First-principles data

Calculations on rhombohedral BiCu3La3Sb3 (R3c, no. 161) (temperature: 300) with Boltzmann equation in r²SCAN yield an average κL at 300 K (BTE, r2SCAN) of 2.23 W/m·K, a minimum over directions of the lattice thermal conductivity κl at 300 K from r2SCAN Boltzmann transport of 2.13 W/m·K, a lattice thermal conductivity anisotropy ratio κ_max/κ_min at 300 K (BTE, r2SCAN) of 1.14, a ⟨Γ/ω⟩ (phonon BTE, r2SCAN, 300 K) of 1.07 % and a wave-like tunneling fraction of the lattice thermal conductivity at 300 K from the Boltzmann transport equation with r2SCAN of 7.59 %.

With Boltzmann equation in r²SCAN, we obtain for trigonal AlC2NSi2 (P3m1, no. 156) (temperature: 300, grain: 20) an average κL at 300 K (BTE, r2SCAN) of 264.95 W/m·K, a minimum over directions of the lattice thermal conductivity κl at 300 K from r2SCAN Boltzmann transport of 214.00 W/m·K, a lattice thermal conductivity anisotropy ratio κ_max/κ_min at 300 K (BTE, r2SCAN) of 1.36, a ⟨Γ/ω⟩ (phonon BTE, r2SCAN, 300 K) of 0.16 %, a wave-like tunneling fraction of the lattice thermal conductivity at 300 K from the Boltzmann transport equation with r2SCAN of 0.19 % and a r2SCAN orientationally averaged lattice thermal conductivity κ_lat for 20 nm grains at 300 K of 30.5 W/m·K.

With Boltzmann equation in r²SCAN+rVV10, we obtain for orthorhombic Be3Se4Zn (Pmn21, no. 31) (temperature: 300) an average κL at 300 K (BTE, r2SCAN) of 23.69 W/m·K, a κ_lat along the lowest-conductivity axis (T = 300 K, r2SCAN+rVV10) of 22 W/m·K, a lattice thermal conductivity anisotropy ratio κ_max/κ_min at 300 K (BTE, r2SCAN) of 1.18, a ⟨Γ/ω⟩ (phonon BTE, r2SCAN, 300 K) of 0.47 % and a wave-like tunneling fraction of the lattice thermal conductivity at 300 K from the Boltzmann transport equation with r2SCAN of 0.47 %.

With Boltzmann equation in r²SCAN, we obtain for rhombohedral In3La6Li3Se16Zn (R3c, no. 161) (temperature: 300) an average κL at 300 K (BTE, r2SCAN) of 0.98 W/m·K, a minimum over directions of the lattice thermal conductivity κl at 300 K from r2SCAN Boltzmann transport of 0.95 W/m·K, a lattice thermal conductivity anisotropy ratio κ_max/κ_min at 300 K (BTE, r2SCAN) of 1.10, a ⟨Γ/ω⟩ (phonon BTE, r2SCAN, 300 K) of 2.20 % and a wave-like tunneling fraction of the lattice thermal conductivity at 300 K from the Boltzmann transport equation with r2SCAN of 26.85 %.

With Boltzmann equation in r²SCAN, we obtain for rhombohedral ordered Ga0.2Al0.8N (R3m, no. 160) (temperature: 300, grain: 20) an average κL at 300 K (BTE, r2SCAN) of 131.58 W/m·K, a minimum over directions of the lattice thermal conductivity κl at 300 K from r2SCAN Boltzmann transport of 58.63 W/m·K, a lattice thermal conductivity anisotropy ratio κ_max/κ_min at 300 K (BTE, r2SCAN) of 2.87, a ⟨Γ/ω⟩ (phonon BTE, r2SCAN, 300 K) of 0.20 % and a r2SCAN orientationally averaged lattice thermal conductivity κ_lat for 20 nm grains at 300 K of 22.8 W/m·K.

Calculations on CsMgH3 (Pmmn) (temperature: 300) with Boltzmann equation in r²SCAN yield an average κL at 300 K (BTE, r2SCAN) of 2.40 W/m·K, a lattice thermal conductivity along the least conductive direction at 300 K (r2SCAN) of 1.99 W/m·K, a maximum-to-minimum directional phonon thermal conductivity ratio at 300 K from the r²SCAN functional of 1.5, a mode-averaged phonon linewidth normalized by frequency at 300 K with the r2SCAN meta-GGA of 3.1 % and a wave-like tunneling fraction of the lattice thermal conductivity at 300 K from the Boltzmann transport equation with r2SCAN of 8.00 %.

With Boltzmann equation in r²SCAN, we obtain for PbAs2O6 (P-31m) (temperature: 300) an average κL at 300 K (BTE, r2SCAN) of 8.24 W/m·K, a lattice thermal conductivity along the least conductive direction at 300 K (r2SCAN) of 3.66 W/m·K, a maximum-to-minimum directional phonon thermal conductivity ratio at 300 K from the r²SCAN functional of 2.9, a mode-averaged phonon linewidth normalized by frequency at 300 K with the r2SCAN meta-GGA of 1.2 % and a wave-like tunneling fraction of the lattice thermal conductivity at 300 K from the Boltzmann transport equation with r2SCAN of 2.82 %.

Calculations on monoclinic GaGeN3Zn (P21, no. 4) (temperature: 300, grain: 1000) with Boltzmann equation in r²SCAN yield an average κL at 300 K (BTE, r2SCAN) of 75.34 W/m·K, a minimum over directions of the lattice thermal conductivity κl at 300 K from r2SCAN Boltzmann transport of 71.85 W/m·K, a lattice thermal conductivity anisotropy ratio κ_max/κ_min at 300 K (BTE, r2SCAN) of 1.10, a ⟨Γ/ω⟩ (phonon BTE, r2SCAN, 300 K) of 0.52 %, a wave-like tunneling fraction of the lattice thermal conductivity at 300 K from the Boltzmann transport equation with r2SCAN of 0.46 % and an average lattice thermal conductivity at 300 K for a grain size of 1000 nm (BTE, r2SCAN) of 46.15 W/m·K.

With Boltzmann equation in r²SCAN, we obtain for hexagonal barium nickelate (P63cm, no. 185) (temperature: 300) an average κL at 300 K (BTE, r2SCAN) of 14.30 W/m·K, a lattice thermal conductivity along the least conductive direction at 300 K (r2SCAN) of 2.77 W/m·K, a maximum-to-minimum directional phonon thermal conductivity ratio at 300 K from the r²SCAN functional of 13.5, a mode-averaged phonon linewidth normalized by frequency at 300 K with the r2SCAN meta-GGA of 1.5 % and a wave-like tunneling fraction of the lattice thermal conductivity at 300 K from the Boltzmann transport equation with r2SCAN of 6.02 %.

With Boltzmann equation in r²SCAN+rVV10, we obtain for CaMgSe2 (R-3m) (temperature: 300) an average κL at 300 K (BTE, r2SCAN) of 6.56 W/m·K, a κ_lat along the lowest-conductivity axis (T = 300 K, r2SCAN+rVV10) of 6.10 W/m·K, a lattice thermal conductivity anisotropy ratio κ_max/κ_min at 300 K (BTE, r2SCAN) of 1.22, a ⟨Γ/ω⟩ (phonon BTE, r2SCAN, 300 K) of 1.90 % and a wave-like tunneling fraction of the lattice thermal conductivity at 300 K from the Boltzmann transport equation with r2SCAN of 3.00 %.

With Boltzmann equation in r²SCAN+rVV10, we obtain for zinc-blende gallium antimonide (F-43m, no. 216) (temperature: 300) an average κL at 300 K (BTE, r2SCAN) of 37.53 W/m·K, a minimum over directions of the lattice thermal conductivity κl at 300 K from r2SCAN Boltzmann transport of 37.53 W/m·K, a lattice thermal conductivity anisotropy ratio κ_max/κ_min at 300 K (BTE, r2SCAN) of 1.00, a mean relative phonon linewidth at 300 K (dispersion-corrected r2SCAN) of 0.5 % and a wave-like tunneling fraction of the lattice thermal conductivity at 300 K from the Boltzmann transport equation with r2SCAN of 0.43 %. In experiments on it, the thermal conductivity is 0.33 W/(cm K) (zincblende).

With Boltzmann equation in r²SCAN, we obtain for schiavinatoite (BNbO4) (temperature: 300) an average κL at 300 K (BTE, r2SCAN) of 38.41 W/m·K, a minimum over directions of the lattice thermal conductivity κl at 300 K from r2SCAN Boltzmann transport of 34.55 W/m·K, a lattice thermal conductivity anisotropy ratio κ_max/κ_min at 300 K (BTE, r2SCAN) of 1.34, a ⟨Γ/ω⟩ (phonon BTE, r2SCAN, 300 K) of 0.65 % and a wave-like tunneling fraction of the lattice thermal conductivity at 300 K from the Boltzmann transport equation with r2SCAN of 1.22 %.

With Boltzmann equation in r²SCAN+rVV10, we obtain for orthorhombic zinc monoarsenide (Pbca, no. 61) (temperature: 300) an average κL at 300 K (BTE, r2SCAN) of 3.63 W/m·K, a minimum over directions of the lattice thermal conductivity κl at 300 K from r2SCAN Boltzmann transport of 3.19 W/m·K, a lattice thermal conductivity anisotropy ratio κ_max/κ_min at 300 K (BTE, r2SCAN) of 1.24, a ⟨Γ/ω⟩ (phonon BTE, r2SCAN, 300 K) of 3.60 % and a wave-like tunneling fraction of the lattice thermal conductivity at 300 K from the Boltzmann transport equation with r2SCAN of 6.00 %. Measurements on it find a thermal conductivity of 2 W/(m K) (295 K, total conductivity measured at 2-400 K).

Calculations on monoclinic Nb4O8Sr2TeYb (P21/m, no. 11) (temperature: 300) with Boltzmann equation in r²SCAN yield an average κL at 300 K (BTE, r2SCAN) of 8.32 W/m·K, a minimum over directions of the lattice thermal conductivity κl at 300 K from r2SCAN Boltzmann transport of 1.91 W/m·K, a lattice thermal conductivity anisotropy ratio κ_max/κ_min at 300 K (BTE, r2SCAN) of 6.13, a ⟨Γ/ω⟩ (phonon BTE, r2SCAN, 300 K) of 0.88 % and a wave-like tunneling fraction of the lattice thermal conductivity at 300 K from the Boltzmann transport equation with r2SCAN of 3.50 %.

With Boltzmann equation in r²SCAN+rVV10, we obtain for TlHg3Cd3SnSb3Se12 (R3) (temperature: 300) an average κL at 300 K (BTE, r2SCAN) of 0.27 W/m·K, a minimum over directions of the lattice thermal conductivity κl at 300 K from r2SCAN Boltzmann transport of 0.23 W/m·K, a lattice thermal conductivity anisotropy ratio κ_max/κ_min at 300 K (BTE, r2SCAN) of 1.57, a mean relative phonon linewidth at 300 K (dispersion-corrected r2SCAN) of 4.4 % and an off-diagonal share of the phonon thermal conductivity at 300 K (r2SCAN including dispersion interactions) of 46 %.

With Boltzmann equation in r²SCAN+rVV10, we obtain for NaGaGeSi2As2 (R3m) (temperature: 300) an average κL at 300 K (BTE, r2SCAN) of 8.26 W/m·K, a κ_lat along the lowest-conductivity axis (T = 300 K, r2SCAN+rVV10) of 1.81 W/m·K, a maximum-to-minimum directional phonon thermal conductivity ratio at 300 K from vdW-corrected r²SCAN of 6.3, a mean relative phonon linewidth at 300 K (dispersion-corrected r2SCAN) of 0.9 % and a wave-like tunneling fraction of the lattice thermal conductivity at 300 K from the Boltzmann transport equation with r2SCAN of 1.02 %.